crystal	space group	system	experimental value	method	remark	theoretical E$_{gap}$ [eV]
TaNb2Si6	C222	-	-	DFT-r2SCAN	-	0.00
Sr2SeBr2	C2/m	-	-	DD-r2SCANH	-	5.68
theta-Al2O3	C2/m	-	band gap = 7.4 eV (θ)	DD-r2SCANH	-	8.45
Ge$_6$SiC	#156	(0001) biaxial strain, ε = -1.5%	-	DFT-r2SCAN	-	0.00
Cs2KZrOBr5	I4mm	-	-	RS-DDH	-	5.62
TiVMo$_2$O$_6$	#146	-	-	vdW-DF-C09	doubtful	0.00
La6As2PSb3	C2/m	-	-	MS2	-	0.00
TiSn2Se6	C2/m	-3% biaxial strain in the (001) plane	-	DFT-HSE06	doubtful	0.25
K$_2$PtSb$_2$	#63	-	-	B1WC	-	1.44
NiSe	R-3m	on the lattice of NiTe	-	r2SCAN+rVV10	-	0.00
BaPb$_2$SrO$_4$	#123	-	-	DFT-HSE06	-	0.91
InAlB2P4	Pmm2	-	-	evGW0@PBEsol	-	1.00
BiSbTe$_3$	#11	-	-	DFT-PBEsol	-	0.47
LiO8	P-1	-	-	DFT-PBEsol	-	0.00
anti-Ruddlesden–Popper Ca$_4$Bi$_2$O	-	sheared by +1.5% between the [100] and [001] axes	-	DFT-r2SCAN	-	1.17
HfPd$_2$Au	#69	-	-	DFT-HSE06	-	0.00
MgCd$_2$S$_2$Se	#44	under 2 GPa pressure	-	DFT (LDA)	-	1.42
NiO2F2	P-1	+1.2% uniaxial strain along [010]	-	HISS	-	2.61
3R-MoSe$_2$	#160	-	MoSe2 (R3m): optical gap = 1.54 eV (nanostructure, 1 layer, photoluminescence)	optB88-vdW	-	0.88
Cu$_2$SiSe$_3$	#44	under 2 GPa pressure	-	DFT-PBEsol	-	0.00
Mg$_3$Mo$_2$WRh$_6$	#65	-	-	SOGGA	-	0.00
YHfNbO$_6$	#163	lattice fixed to that of LaHfNbO$_6$	-	DFT-r2SCAN	-	4.00
BaAgZn$_2$Ga	#44	under 3 GPa pressure	-	HSEsol+SOC	-	0.00
Mg$_2$In	#139	-	Mg2In (P-62m): band gap = 0 eV (a metal, no gap)	DFT-HSE06	-	0.00
Tl$_3$H$_2$F	#139	-	-	GW (G0W0 from r2SCAN)	-	1.04
ScBrCl2	P1	-	-	r2SCAN0	-	5.58
Nb$_5$Fe	#123	+1.6% biaxial strain in (001), no Poisson relaxation	-	HISS	-	0.00
Ti$_2$TaSn	#123	-	-	MS-B86bl	-	0.00
SrAu$_2$GeS$_2$Se$_2$	#5	-	-	DFT-PBEsol	doubtful: two programs disagree under PBEsol	0.67
BaSrPb$_2$Br$_8$	#2	-	-	RS-DDH+SOC	-	4.16
Na$_2$AgBr$_3$	#139	-	-	DSH	-	4.64
PdNiSi	P4/nmm	on the lattice of PdNiGe	-	DFT-PBEsol	-	0.00